DFT results

With PBE, we obtain for MoSe5Te3W3 in P3m1 a calculated smallest direct gap of 0.160 eV.

With PBEsol, we obtain for GaIn2O6Sc in P-6m2 a calculated smallest direct gap of 1.758 eV.

With LDA, we obtain for Cl4Zr in P2/c (-1.2% strain applied along the [100] axis) a calculated smallest direct gap of 3.360 eV.

Calculations on cubic BaF2 in Fm-3m (under biaxial strain of -3% in the (110) plane) with LDA yield a calculated smallest direct gap of 6.437 eV. As measured, unstrained BaF2 (Fm-3m) has a smallest direct gap of 11.0 eV (far-UV reflectance).